Calculated properties

formula	symmetry	system	theory	remark	result	experimental value
trirutile O6Ta2V	-	+2% (001) biaxial strain	PBEsol	not the ground state	reflectance at 589 nm 12.08 %; refractive index at 589 nm 1.746; extinction coefficient at 589 nm 0.635; refractive index at 193 nm 1.997; extinction coefficient at 193 nm 1.409	-
Ni4UZn	F-43m	-	r²SCAN	-	reflectance at 589 nm 60.78 %; refractive index at 589 nm 3.951; extinction coefficient at 589 nm 3.972; refractive index at 193 nm 1.369; extinction coefficient at 193 nm 2.564	-
ordered HfGe0.75Sn0.25	Cmm2	-	TASK	-	reflectance at 589 nm 46.52 %; refractive index at 589 nm 3.210; extinction coefficient at 589 nm 2.507; refractive index at 193 nm 1.816; extinction coefficient at 193 nm 2.524	-
Pb3S2Te4Zn3	P4mm	fixed Pb3Cd3S2Te4 cell	r²SCAN	-	reflectance at 589 nm 52.25 %; refractive index at 589 nm 4.885; extinction coefficient at 589 nm 2.507; refractive index at 193 nm 1.237; extinction coefficient at 193 nm 1.739	-
Co4CuMo	I422	-	LDA	-	reflectance at 589 nm 59.44 %; refractive index at 589 nm 3.741; extinction coefficient at 589 nm 3.796; refractive index at 193 nm 1.187; extinction coefficient at 193 nm 2.149	-
Mo2Se3Te3Ti	P3m1	fixed Zr2TiSe3Te3 cell	rev-vdW-DF2	-	reflectance at 589 nm 35.08 %; refractive index at 589 nm 2.683; refractive index at 193 nm 1.570; extinction coefficient at 193 nm 1.588	-
gamma-Ge3N4	-	-2.4% (110) biaxial strain	HSE06+BSE	-	reflectance at 589 nm 18.70 %; refractive index at 589 nm 2.523	unstrained Ge3N4 (Fd-3m): refractive index 2.4 (Brillouin scattering combined with laser ultrasonics)
BiO4Sc	Cmmm	-	HSE06	-	reflectance at 589 nm 13.80 %; refractive index at 589 nm 2.182; extinction coefficient at 589 nm 0.003; refractive index at 193 nm 2.142	-
ordered Ba0.25Sr0.75O2	Pmm2	-	r²SCAN	-	reflectance at 589 nm 7.188 %; refractive index at 589 nm 1.733; extinction coefficient at 589 nm 0.000; refractive index at 193 nm 1.973; extinction coefficient at 193 nm 0.147; onset of strong absorption (10 per μm) 6.473 eV	-
NbPd	P2/m	-	BEEF-vdW	-	reflectance at 589 nm 62.68 %; refractive index at 589 nm 2.699; extinction coefficient at 589 nm 3.905; refractive index at 193 nm 1.072; extinction coefficient at 193 nm 2.530	-
Cu2HgS4Sn	I-42m	at a pressure of 6 GPa	PBEsol	-	reflectance at 589 nm 28.78 %; refractive index at 589 nm 2.946; extinction coefficient at 589 nm 0.988; refractive index at 193 nm 2.134; extinction coefficient at 193 nm 1.915	-
Ga2HgRhSr	P4/mmm	-	r²SCAN	-	reflectance at 589 nm 46.36 %; refractive index at 589 nm 3.257; refractive index at 193 nm 1.110; extinction coefficient at 193 nm 1.779	-
AsMg2N3	Cmc21	under +3.38% shear between [100] and [001]	HSE06+BSE	-	reflectance at 589 nm 15.12 %; refractive index at 589 nm 2.272	-
NbSi4Zr5	P4/m	-	mBEEF	-	reflectance at 589 nm 49.91 %; refractive index at 589 nm 3.236; extinction coefficient at 589 nm 2.810; refractive index at 193 nm 2.164; extinction coefficient at 193 nm 2.471	-
AgCsF4	P4/mmm	-	MS-PBEl	-	reflectance at 589 nm 21.26 %; refractive index at 589 nm 0.650; extinction coefficient at 589 nm 0.761; refractive index at 193 nm 1.260; extinction coefficient at 193 nm 0.078	-
GaPuSn	P6/mmm	-	LDA	-	reflectance at 589 nm 62.74 %; refractive index at 589 nm 3.655; extinction coefficient at 589 nm 4.192; refractive index at 193 nm 0.843; extinction coefficient at 193 nm 2.384	-
Cu4Al	P213	+2% biaxial strain in the (001) plane	r²SCAN	-	reflectance at 589 nm 66.52 %; refractive index at 589 nm 2.397; extinction coefficient at 589 nm 4.135; refractive index at 193 nm 1.090; extinction coefficient at 193 nm 1.742	-
Co5Hf4Y	P4/mmm	-	PBEsol	-	reflectance at 589 nm 51.29 %	-
Au6Al	R-3	at 15 GPa	PBEsol	-	reflectance at 589 nm 78.97 %; extinction coefficient at 589 nm 3.578; refractive index at 193 nm 1.546; extinction coefficient at 193 nm 1.531	-
As2BaZn2	P-3m1	+2% (0001) biaxial strain	optB88-vdW	-	reflectance at 589 nm 41.85 %; refractive index at 589 nm 3.798; extinction coefficient at 589 nm 1.762; refractive index at 193 nm 0.945; extinction coefficient at 193 nm 2.124	-
TaNbPt	P4/nmm	-	MS-B86bl	-	reflectance at 589 nm 53.53 %; refractive index at 589 nm 3.694; extinction coefficient at 589 nm 3.125; refractive index at 193 nm 1.352; extinction coefficient at 193 nm 2.856	-
AcAgO6Se	P312	-	LAK	-	reflectance at 589 nm 23.34 %; refractive index at 589 nm 1.435; extinction coefficient at 589 nm 1.248; refractive index at 193 nm 1.938; extinction coefficient at 193 nm 0.249	-
rhombohedral CuLaO3	-	+1% uniaxial strain parallel to [11-20]	r²SCAN	-	reflectance at 589 nm 43.83 %; refractive index at 589 nm 1.235; extinction coefficient at 589 nm 1.949; refractive index at 193 nm 1.975; extinction coefficient at 193 nm 1.026	-
PPbPd5	P4/mmm	-	TM	-	reflectance at 589 nm 60.86 %; refractive index at 589 nm 2.845; extinction coefficient at 589 nm 3.780; refractive index at 193 nm 1.576; extinction coefficient at 193 nm 1.685	-
AlInNSb	P3m1	-	PBEsol	-	reflectance at 589 nm 27.51 %; refractive index at 589 nm 3.177; extinction coefficient at 589 nm 0.287; refractive index at 193 nm 1.291; extinction coefficient at 193 nm 2.345	-
NiAg8	I4/mmm	+4.5% shear strain between [001] and [100]	PBEsol	-	reflectance at 589 nm 81.68 %; refractive index at 589 nm 0.960; extinction coefficient at 589 nm 4.138; refractive index at 193 nm 1.005; extinction coefficient at 193 nm 1.410	-
LuO4P	I41/amd	fixed LuSbO4 cell	HSE06+BSE	-	reflectance at 589 nm 8.800 %; refractive index at 589 nm 1.843	-
Al3As2InN2	Cmm2	-	BEEF-vdW	-	reflectance at 589 nm 19.53 %; refractive index at 589 nm 2.349; extinction coefficient at 589 nm 0.679; refractive index at 193 nm 1.729; extinction coefficient at 193 nm 2.142	-
N4WZr4	I4/m	-	r²SCAN	-	reflectance at 589 nm 53.23 %; refractive index at 589 nm 2.972; extinction coefficient at 589 nm 3.105; refractive index at 193 nm 2.221; extinction coefficient at 193 nm 1.619	-
RhSbTe	Pmn21	-	r²SCAN	-	reflectance at 589 nm 51.23 %; refractive index at 589 nm 4.821; extinction coefficient at 589 nm 2.378; refractive index at 193 nm 1.492; extinction coefficient at 193 nm 1.873	-
AlInS8W2	Cm	-	PBEsol	-	reflectance at 589 nm 40.76 %; refractive index at 589 nm 2.988; extinction coefficient at 589 nm 2.067; refractive index at 193 nm 2.265; extinction coefficient at 193 nm 2.065	-
Co8NbTa2W	P-4m2	-	AM05	-	reflectance at 589 nm 61.19 %; refractive index at 589 nm 2.820; extinction coefficient at 589 nm 3.804; refractive index at 193 nm 1.216; extinction coefficient at 193 nm 2.557	-